TlGeS2 (Pnma): calculated and measured properties

Volume. Calculations give 25.37 Å³/atom with r2SCAN+rVV10 and 26.66 Å³/atom with r²SCAN. Measurements give 25.56 Å³/atom (diffraction).